Calculated properties

According to Boltzmann equation in r2SCAN, inverse trirutile WCr$_{2}$O$_{6}$ (space group No. 136) (temperature: 300, grain: 50) (remark: without scattering by spins) has a direction-averaged lattice contribution to the thermal conductivity at 300 K from Boltzmann transport theory at the r2SCAN level of 23.87 W/m-K, a r2SCAN BTE phonon thermal conductivity κ$_{ph}$ in the direction of poorest heat conduction at 300 K of 23.59 W/m-K, a lattice thermal conductivity anisotropy ratio κ$_{max}$/κ$_{min}$ at 300 K (BTE, r2SCAN) of 1.04 and a r2SCAN-BTE mean phonon thermal conductivity κ$_{ph}$ at 300 K with 50 nm grains of 8.99 W/m-K.
According to DFT-r2SCAN, HfSr$_{4}$O$_{6}$ (space group No. 167) has a shear modulus of elasticity of 52 GPa and a tensile modulus of 132 GPa.
According to DFT-HSE06, Sb2AsS2 (space group C2/m) has a computed band-gap energy of 0.64 eV.
According to DD-RSH-CAM with spin-orbit coupling, InCuLa$_{2}$Se$_{5}$ (space group No. 62) has a computed band-gap energy of 1.50 eV.
At the AMSET without the carriers' screening of phonons (r2SCAN's bands fitted to HSE06's, with spin-orbit coupling) level, MoSe$_{2}$ (space group No. 160) shows an AMSET thermopower at 900 K for 10¹⁹ cm⁻³ hole doping of 425 μV K⁻¹, a 1/τ$_{POP}$ (holes, pure crystal, 900 K) of 8.0 per ps, a fraction of hole scattering due to polar phonons in the pure crystal at 900 K of 26 % and a σ (p = 10¹⁹ cm⁻³, 900 K, AMSET) of 85 S/cm.
At the DFT-r2SCAN level, the (210) surface of Th2Tl3 (space group P4/m) shows an electron work function of 3.50 eV.
According to DFT-r2SCAN, the (10$\bar{1}$) surface plane of Ti$_{2}$ScO$_{5}$ (space group No. 15) has an electron work function of 4.11 eV.
According to Meep, on r2SCAN, FeCo4Al (space group C2/m) has an ER of the wire-grid polarizer (WGP) at 365 nm of 30.2 dB and a TM transmittance of the wire-grid polarizer at 365 nm of 67 %.
At the DFT-HSE06 level, Cd$_{3}$CaO$_{4}$ (space group No. 65) shows a V/N of 13.2 Å3/atom.
According to r2SCANh, Zn$_{2}$HgMg$_{2}$Se$_{5}$ (space group No. 119) (remark: without LO-TO splitting) has a highest optical phonon frequency at Γ of 336 cm-1.
At the Boltzmann equation in r2SCAN, with Cu's mass set to 107.9 level, SnMgCu$_{2}$S$_{4}$ (space group No. 111) (temperature: 300, mass of: Cu, mass: 107.9) shows a share of κ$_{lat}$ due to interband phonon tunnelling at 300 K (r2SCAN, Boltzmann equation, mass substitution on one element) of 2.95 %, a four-phonon contribution to the total scattering rate of heat-carrying phonons at 300 K with one element's mass modified (BTE, r2SCAN) of 17.3 %, a phonon MFP at 50% κ$_{L}$ accumulation at 300 K from the r2SCAN BTE with the atomic mass of one element modified of 86.1 nm, a κ$_{ph}$,a (300 K, r2SCAN BTE, modified mass for one atomic species) of 4.50 W/m-K, a κ$_{L}$ along b at 300 K (r2SCAN, phonon BTE, modified mass for one element) of 4.50 W/m-K and a c-axis lattice thermal conductivity at 300 K from the Boltzmann transport equation in r2SCAN with the atomic mass of one element altered of 3.74 W/m-K.
At the r2SCAN+rVV10 level, Cd$_{2}$SeS (space group No. 156) shows a ΔH$_{f}$ of -0.75 eV per atom.
According to r2SCAN, at 300 K with vibrations, Cr4SiSe8 (space group F-43m) has a mean atomic volume at T = 300 K (r²SCAN, lattice vibrations included) of 21.96 Å3/atom.
At the harmonic phonons in HSE06+D3 (as a correction to r2SCAN+rVV10's) level, HfS$_{3}$ (space group No. 11) shows a lowest ω$_{opt}$(Γ) from HSE06 (< 0 if imaginary) of 77 cm-1, a HSE06 hybrid-functional frequency of the top Gamma-point mode excluding the LO shift of 551 cm-1, a wavenumber of the softest cell-doubling phonon with the HSE06 hybrid functional (negative when imaginary) of 21 cm-1, a HSE06 most negative phonon frequency (0 if no imaginary modes) of 0 cm-1, an upper limit of the phonon spectrum calculated with HSE06 of 560 cm-1 and an average phonon frequency (HSE06) of 241 cm-1. As measured, it has a highest zone-centre phonon of 524 cm⁻¹ (monoclinic P2_1/m, single crystal, 300 K, Raman).
According to Boltzmann equation in r2SCAN, with Ag's mass set to 40, AgY$_{2}$Te (space group No. 166) (temperature: 300, mass of: Ag, mass: 40.0) (remark: without scattering by electrons; metallic, and in good metals electrons carry most of the heat; the lattice part leaves out scattering by electrons, so may be too high) has an average lattice thermal conductivity at 300 K (BTE, r2SCAN) with the atomic mass of one element changed of 3.96 W/m-K, a largest eigenvalue of κ$_{lat}$ (r2SCAN, phonon BTE, T = 300 K, one element's mass altered) of 4.43 W/m-K, a smallest principal component of the lattice thermal conductivity tensor at 300 K from the Boltzmann transport equation with r²SCAN and a modified mass for one element of 3.73 W/m-K, a r2SCAN-BTE phonon thermal conductivity anisotropy factor (highest/lowest direction) at 300 K after changing the atomic mass of one element of 1.19, a κ$_{lat}$ (avg., isotopically pure, 300 K, r2SCAN-BTE, mass of one element modified) of 3.97 W/m-K and a κ$_{ph}$,a (300 K, r2SCAN BTE, modified mass for one atomic species) of 3.73 W/m-K.
At the r2SCAN+rVV10 level, Sr$_{3}$Ge$_{2}$Sb$_{4}$ (space group No. 14) shows a computed min. direct gap of 0.75 eV.